First-principles data

## NaInO2 (space group R-3m)
DFT (PBEsol) results
theoretical energy band gap: 0.86 eV
experimental value: NaInO2 (rhombohedral delafossite, R-3m): band gap 3.9 eV (powder, diffuse reflectance spectroscopy)